DFT results

As2BaMg2 in I4/mmm | HSEsol | volume: 25.1 Å³ per atom
TlAlS2 in C2/c | DFT-r2SCAN | volume: 25.7 Å³ per atom
H5IrSr2 in I4mm | DFT-r2SCAN | volume: 13.9 Å³ per atom
Bi4Cl5O8Y3 in P4mm | r2SCAN+rVV10 | volume: 17.3 Å³ per atom
AlBeRh in P-62m | DFT-r2SCAN | volume: 12.3 Å³ per atom
C15 CaNi2 in Fd-3m | DFT-PBEsol | volume: 14.7 Å³ per atom
monoclinic calcium carbide-II | DFT-r2SCAN | volume: 16.1 Å³ per atom [measured: CaC2 (P-1): volume 16.32 Å³/atom (diffraction)]
Cr4SiS8 in F-43m | DFT-PBE | volume: 15.9 Å³ per atom
Au2La2Sn in P4/mbm | DFT-r2SCAN | volume: 26.7 Å³ per atom
HLaMoSi in P4/nmm | DFT-r2SCAN | volume: 17.6 Å³ per atom
Cu2Si2Y in P4/nmm | DFT-r2SCAN | volume: 15.6 Å³ per atom
K2HfF6 (potassium hexafluorohafnate) in Cmcm | DFT-r2SCAN | volume: 14.2 Å³ per atom
MgO3Pt in R3c | vdW-DF-cx | volume: 10.6 Å³ per atom
Co3O8Rb5 in Cc | r2SCAN+U | volume: 18.6 Å³ per atom
cubic double perovskite Ba2BiO6Y | r2SCANh | volume: 15.8 Å³ per atom [measured: volume 15.73 Å³/atom (diffraction)]
NaCo2Te2 in I4/mmm | DFT-r2SCAN | volume: 23.0 Å³ per atom
La3Ni2O7 (La327) in I4/mmm | DFT-r2SCAN | volume: 12.4 Å³ per atom [measured: La3Ni2O7 (Cmcm): volume 12.56 Å³/atom (diffraction)]
Ga3Ir2LuMg2 in P-6m2 | DFT-PBE | volume: 18.3 Å³ per atom
CaMgO6Rb3Sb in C2 | DFT-r2SCAN | volume: 15.2 Å³ per atom
KV4C2O2 in P-3m1 | DFT-r2SCAN | volume: 10.7 Å³ per atom
CuPtO2 in Pmna | DFT-PBE | volume: 12.2 Å³ per atom
BP2W3 in Cmcm | DFT-PBE | volume: 13.3 Å³ per atom
Au2BrCl in I41md | r2SCAN+D4 | volume: 26.5 Å³ per atom
BIn2Pd6 in P-62m | DFT-r2SCAN | volume: 15.2 Å³ per atom